Within GGA-PBEsol, HfZr2Co9 [R-3m] (-2% (0001) biaxial strain) is found to have a density of states N(E) averaged over approximately EF ± 0.4 eV of 1.429 states/eV per atom, an E(ε) − E(0) of 14.63 meV atom⁻¹ and an avg. in-plane stress (+ = tension) of -9.883 GPa. ZrTi3O8 [Pm] (+1.2% [010] uniaxial strain) was studied in SG4, where its average volume per atom equals 12 Å^3/atom. ZrTi7Au2Ag2 [I4mm] was studied in GGA-PBEsol, where its average volume per atom equals 17 Å^3/atom. Ga6Al2As5Sb3 [R3m] was studied in r²SCAN, where its ΔEf equals -0.3 eV atom⁻¹. Within PET-OMat-S (machine-learned potential), ZrHfCu [I4mm] is found to have a ΔEf of -0.2 eV atom⁻¹. TiRu3Al5 [Imm2] was studied in PET-OMat-S (machine-learned potential), where its average volume per atom equals 17 Å^3/atom. YPd4Cu2Si [R-3m] (+1.5% (0001) biaxial strain) was studied in r²SCAN, where its density of states N(E) averaged over approximately EF ± 0.2 eV equals 0.450 states/eV per atom and its avg. in-plane stress (+ = tension) equals 3.180 GPa. HfTi5C4 [P3m1] (P = 16 GPa) was studied in r²SCAN, where its density of states N(E) averaged over approximately EF ± 0.2 eV equals 0.287 states/eV per atom. Within r²SCAN, MgCd3Te4 [P-4m2] is found to have an average volume per atom of 35 Å^3/atom. Within r²SCAN, CoNi12Au3 [P4/mmm] (lattice parameters set to CoNi12Cu3 values) is found to have a speed of sound (shear waves, polycrystal) of 3.001 km/s and a Debye temperature from elastic wave velocities of 455.9 K. MnS2 [P42/mnm] was studied in HSE (remark: doubtful: this method may have relaxed the cell to another structure than the given one), where its average volume per atom equals 19 Å^3/atom. Experiment gives MnS2 (Pa-3) a volume of 18.76 Å³/atom (diffraction). Mg3BN3 [P4/mmm] (+2% (001) biaxial strain) was studied in HSE12s, where its computed bandgap equals 1.2 eV. Within r²SCAN, HfZrTiRuN4 [P2/m] is found to have a d_min(Ru–first shell) of 2.195 Å and a first-shell Ru bond distance (max.) of 2.202 Å. In5Ga2P6As [R3m] was studied in GGA-PBEsol, where its lattice parameter along the a axis equals 4.088 Å, its lattice parameter c equals 70.39 Å, its ρ_calc equals 4.764 g/cm3 and its average nearest-neighbour interatomic distance equals 2.479 Å. Within RPA@r2SCAN, KCuC2 [P4/mmm] is found to have a ΔEf of 0.2 eV atom⁻¹. Within r²SCAN, HfTiSn4Al6 [I-42m] is found to have an average volume per atom of 20 Å^3/atom. Within RPA@r2SCAN, Ti2IrRh5 [I4/mmm] is found to have a ΔEf of -0.7 eV atom⁻¹. Within r²SCAN, MnGeSb2O8 [Cmmm] (remark: not the ground state) is found to have a ρ_calc of 6.237 g/cm3, an average nearest-neighbour interatomic distance of 1.951 Å, a lattice parameter along the a axis of 6.404 Å, a lattice parameter b of 6.655 Å, a lattice parameter c of 6.236 Å and a ⟨d⟩ from the Ge site to its 6 NNs of 1.916 Å. Ga4AlInN6 [R3] (+1% (11-20) biaxial strain) was studied in SevenNet-0 (machine-learned potential), where its E(ε) − E(0) equals 2.299 meV atom⁻¹ and its avg. in-plane stress (+ = tension) equals 3.001 GPa. Within MACE-MPA-0 (machine-learned potential), Mg2Zn2SeTe3 [P-4m2] is found to have a ΔEf of -0.7 eV atom⁻¹. Within PET-MAD-S 1.6 (machine-learned potential), Ba2Ca2Ag4BiSb3 [Cm] is found to have a G_VRH of 25.88 GPa, an E_VRH of 64.62 GPa, a ν (Hill average) of 0.249, a longitudinal wave velocity of the polycrystalline aggregate of 3.446 km/s, a speed of sound (shear waves, polycrystal) of 1.992 km/s and a Debye temperature from elastic wave velocities of 214.6 K. Within r²SCAN, YPdGeSi [Cmcm] (lattice parameters set to YNiGeSi values) is found to have a computed bandgap of 0.0 eV. Within r²SCAN, Ag2BiScSe4 [Amm2] is found to have a harmonic average of the effective mass of holes over crystal directions of 0.985 m₀ and a median of the optical transition energies of 3.782 eV. Within GGA-PBEsol, CaRuCuSi2 [I-4m2] (-1.5% (001) biaxial strain) is found to have an average volume per atom of 16 Å^3/atom. Within MACE-MPA-0 (machine-learned potential), Mn3IrRhSe8 [Cm] (remark: not the ground state) is found to have an average volume per atom of 22 Å^3/atom. Within HISS, Tl2MnSiSe4 [I-42m] is found to have a net magnetic moment μ of 0.0 μ_B/atom. Mo2Pd2GeSi [Pmc2_1] was studied in r²SCAN, where its density of states N(E) averaged over approximately EF ± 0.4 eV equals 0.709 states/eV per atom, its G_VRH equals 70.93 GPa, its E_VRH equals 191.8 GPa, its ν (Hill average) equals 0.352, its longitudinal wave velocity of the polycrystalline aggregate equals 5.698 km/s and its speed of sound (shear waves, polycrystal) equals 2.725 km/s. Within PET-MAD-S 1.6 (machine-learned potential), Y2TaNbSn2 [P-4m2] (remark: without LO-TO splitting) is found to have a highest phonon wavenumber at q = 0 (without LO–TO splitting) of 192 1/cm. HfTi2PdNi3P4 [Pm] (-2% (001) biaxial strain) was studied in optB88-vdW, where its density of states N(E) averaged over approximately EF ± 0.4 eV equals 0.366 states/eV per atom. Within r²SCAN, PbZn2S3 [P3m1] is found to have an average volume per atom of 24 Å^3/atom. Within r²SCAN, double perovskite Cs2NaYbCl6 (+1.2% (001) biaxial strain) (remark: 4f levels left out) is found to have an E(ε) − E(0) of 0.971 meV atom⁻¹ and an avg. in-plane stress (+ = tension) of 0.564 GPa. K2ScInO4 [P-6m2] (+2% (0001) biaxial strain) was studied in r²SCAN, where its electron band mass equals 0.50 m₀.